When ordered Hg₀.₇₅Cd₀.₂₅Se (space group #31) is calculated with r2SCAN+rVV10, the formation energy is -0.3 eV/atom.
When CsGaSe₂-mC64 is calculated with DFT (r2SCAN), the V/N is 32 Å3/atom.
When a SrCaGe(100) slab (space group #62) is calculated with r2SCAN+rVV10, the γ_surf is 0.8 J/m^2.
We ran DFT (r2SCAN) on Cs₂Rb₆K₄Na₂Si₄Te₃F₂₄ (space group #166) and found that its net spin moment is 0.0 Bohr magnetons per atom.
When Hg₅Ir₃Te₆ (space group #63) is calculated with DFT (r2SCAN), the V/N is 27 Å3/atom.
We ran DFT (r2SCAN) on the (010) surface of Al2W3N6 (space group Cmcm) (remark: perhaps lowered by a distortion) and found that its γ_surf is 2.6 J/m^2.
We ran DFT (r2SCAN) on BeSi4O9 (space group Aem2) and found that its net spin moment is 0.0 Bohr magnetons per atom.
We ran DFT (r2SCAN) on Zn₇HfPO₄N₅ (space group #9) and found that its formation energy is -1.1 eV/atom.
When W₂SbTe₃ (space group #31) is calculated with r2SCAN+rVV10, the crystal density is 9.69 g cm⁻³, the cohesion energy is 4.47 eV/atom and the N(EF) is 0.413 per eV per atom.
We ran DFT (r2SCAN) on a NaY₃GeS₃(100) slab (space group #214) and found that its ionization energy is 3.6 eV.
We ran DFT (r2SCAN) on AgMg₈Cd₇Te₁₆ (space group #81) and found that its bulk elastic modulus is 39 GPa.
When AlTi4Ge2AsO16 (space group Pmma) is calculated with DFT (r2SCAN), the shear modulus G is 127 GPa and the Young's modulus E is 322 GPa.
When LiLa₂CoO₆ (space group #14) is calculated with hybrid DFT (HSE06), the calculated electronic band gap is 1.8 eV.
When a neutral O vacancy (V_O) in Mn₂Sc₃AlO₈ (space group #198) (O-rich limit) is calculated with r2SCAN+U, the energy of formation is 6.3 eV.
We ran DFT (r2SCAN) on a (021)-oriented surface of Y-124 (Y124) and found that its vacuum work function is 4.0 eV.
We ran r2SCAN+U on FeGaO3 (space group C2/m) and found that its bulk elastic modulus is 172 GPa. Experimentally, FeGaO3 (R3c) has a bulk modulus of 223 GPa (powder, synchrotron X-ray diffraction in a diamond anvil cell).
When LaOs2Si (space group Cmcm) is calculated with r2SCAN+rVV10, the V/N is 19 Å3/atom.
We ran DFT (r2SCAN) on LiGd2SiB3O10 (space group P21) and found that its V/N is 10 Å3/atom.
When MgTiMo(PO4)3 (space group R3c) is calculated with r2SCAN+U+rVV10, the shear modulus G is 50 GPa and the Young's modulus E is 134 GPa.
When Cs3Pt6Ge4Si2 (space group Fmmm) is calculated with DFT (r2SCAN), the net spin moment is 0.0 Bohr magnetons per atom.
We ran DFT (r2SCAN) on a Na₉Ag₃BiNb₃O₁₆(112̄0) slab (space group #160) and found that its ionization energy is 3.4 eV.
We ran r2SCAN+U with 0 eV on Co and 0 eV on V on CoVO3 (space group P-1) (u: Co 0 V 0) and found that its oxygen evolution overpotential η is 0.60 V, its Gibbs free energy change for converting adsorbed OH to adsorbed O is 1.48 eV and its free energy of adsorption ΔG_ads of OH is 0.15 eV.
We ran DFT (r2SCAN) on Er6NiAl5O18 (space group P-1) and found that its V/N is 10 Å3/atom.
When ZnSi₂O₅ (space group #13) is calculated with hybrid DFT (HSE06), the calculated electronic band gap is 6.2 eV.
When a neutral Sc vacancy (V_Sc) in ScHf₃Co₂ (space group #227) is calculated with DFT (r2SCAN), the vacancy-induced Δμ_tot is 1.87 μ_B.
We ran RPBE on a Ru₅ZnAl₆(100) slab (space group #71) and found that its RPBE adsorption energy of H is -0.46 eV, its RPBE adsorption energy of S is -1.59 eV and its hydrogen adsorption energy minus sulfur adsorption energy calculated with the RPBE functional is 1.13 eV.
When ZrW₂O₈ (zirconium tungstate) (space group #11) is calculated with hybrid DFT (HSE06), the calculated minimum direct band gap is 3.85 eV. In the lab, ZrW2O8 (P213) shows an optical gap of 4.0 eV (at an unstated temperature).
When LiInO₂ (lithium indate) (space group #166) is calculated with DFT (r2SCAN), the net spin moment is 0.0 Bohr magnetons per atom.
We ran hybrid DFT (HSE06) on RbAc2GaSe5 (space group I4/mcm) and found that its V/N is 30 Å3/atom.
When Hf₇WO₁₆ (space group #1) is calculated with DFT (r2SCAN), the net spin moment is 0.0 Bohr magnetons per atom.
When anti-CdI2-type dititanium monoxide (space group #164) is calculated with DFT (r2SCAN), the net spin moment is 0.0 Bohr magnetons per atom.
We ran r2SCAN+rVV10 on an In₂(CN₂)₃(011̄1) slab (space group #150) (remark: may be polar) and found that its γ_surf is 0.7 J/m^2.